Computed values

Within r²SCAN, NaBaPtSb(210) (F-43m) is found to have a surface energy of 0.00 J/m².

Cs3C8 (R-3m) was studied in r²SCAN, where its energy of formation equals -0.05 eV per atom.

Ag3AsS4 (Pmn21) was studied in r²SCAN, where its net moment equals 0.00 μB per atom.

BaCu2S2 (I4/mmm) was studied in r2SCAN+rVV10, where its volume equals 18.8 Å³ per atom. As measured, BaCu2S2 (Pnma) has a volume of 19.67 Å³/atom (diffraction).

YBiCl6 (Amm2) was studied in r2SCAN+rVV10, where its mean electron mass equals 0.65 electron masses.

MgNi3C (Pm-3m) (compare: mixture) was studied in LDA against the same mixture, where its energy in LDA above the mixture of its competing phases equals 48 meV per atom.

Within r²SCAN, Li3TaO4 (P2/c) is found to have an energy of formation of -2.71 eV per atom.

Within the Hubbard-I limit (on PBEsol, with multiplets scaled as the lanthanides' are), PuS (R-3m) is found to have a f ion's valence in the Hubbard-I limit of 3 and an energy to bring an electron from the filled bands into the f shell, in the Hubbard-I limit of 1.6 eV.

Within r²SCAN, the (0001) surface of NaReN2 (P63/mmc) is found to have an ionization potential of 2.44 eV.

Within r2SCAN+rVV10, Rb3Sr2Al10Ge2 (I4/mmm) is found to have a density of 2.83 g/cm³, an energy above competing phases of 21 meV/atom, a cohesive energy of 3.28 eV/atom and a states at Fermi level of 0.28 per eV per atom.

NaLiBa2H6 (Fm-3m) was studied in r²SCAN, where its volume equals 13.9 Å³ per atom.

Within VASP (PBE), Ga32In4N36 doped with arsenic is found to have a level above the valence edge of 0.06179 eV, a barrier to hole capture of 0.0179 eV, a luminescence energy of 2.57 eV and a radiative electron capture coefficient of 9.11 10⁻¹³ cm³/s.

Within r²SCAN, titanium diphosphide (Pnma) is found to have a volume of 14.2 Å³ per atom.

Within r²SCAN, RaNpN2 (R-3m) is found to have a net moment of 0.00 μB per atom.

CoNiAl2 (Fm-3m) was studied in r²SCAN, where its density equals 6.09 g/cm³, its energy above competing phases equals -6 meV/atom, its cohesive energy equals 4.75 eV/atom and its states at Fermi level equals 0.21 per eV per atom.

Within r2SCAN+rVV10, Na2Tb2ThCl12 (P1) (remark: 4f levels left out) is found to have a calculated band gap of 4.28 eV.

A-type scandia (non-spin-polarized) was studied in HSE06+D3, where its calculated least direct gap equals 5.76 eV and its density equals 4.30 g/cm³. In experiments on Sc2O3 (Ia-3), the band gap is 5.7 eV. In experiments on Sc2O3 (cubic, Ia-3), the density is 3860 kg/m³.

silicon grown at 400 °C under a hydrogen partial pressure of 10^−3.5 bar with aluminum and antimony concentrations of 10^16 and 10^18.6 cm⁻³ respectively was studied in VASP (PBEsol with hybrid band edges), where its log10 of the holes per cm³ equals 2.598, its acceptor level equals 0.0327 eV, its log10 of the solubility per cm³ equals 13.93 and its supersaturation equals 0.517 eV.

BAs doped to 10^17.9 cm⁻³ with germanium and grown at 700 °C with the anion chemical potential a fraction 0.9 of the way from the anion-poor to the anion-rich limit was studied in VASP (PBEsol), where its log10 of the holes per cm³ equals 17.75, its log10 of the solubility per cm³ equals 18.01 and its supersaturation equals -0.0270 eV.

Within r2SCAN+rVV10, HfNBr (Pmmn) is found to have a volume of 21.0 Å³ per atom. Experiment gives HfNBr (Pmmn) a volume of 21.12 Å³/atom (diffraction).

Er2MgNi2 (P4/mbm) was studied in r²SCAN (remark: 4f moments left out), where its net moment equals 0.00 μB per atom.

Within r²SCAN, trisodium vanadate (I-43m) is found to have a calculated least direct gap of 3.98 eV.

Within r2SCAN+rVV10, BaAc2Pd2Pt (Cmcm) is found to have a net moment of 0.00 μB per atom.

Within r2SCAN+rVV10, TeClF5 (P1) is found to have a calculated band gap of 3.79 eV.